First-principles data

1. rhombohedral InYSe2 [R-3m]: HSE06 calculated electronic band gap 1.2 eV
2. monoclinic SnKBr2F [P21/m]: HSE06 calculated electronic band gap 3.7 eV
3. rhombohedral BaHTe [R3m]: HSE06 calculated electronic band gap 2.8 eV
4. tetragonal Al5CuSe8 [P-42m]: HSE06 calculated electronic band gap 2.2 eV
5. monoclinic MnPS3 [C2/m]: HSE06 calculated electronic band gap 2.9 eV; vs expt.: band gap = 3.0 eV
6. NaLiHfCl6 [P-31c]: HSE06 calculated electronic band gap 5.5 eV
7. CsFeMo2O8 [P-3]: HSE06 calculated electronic band gap 4.0 eV
8. C5H6N2O4 [C2/c]: HSE06 calculated electronic band gap 4.8 eV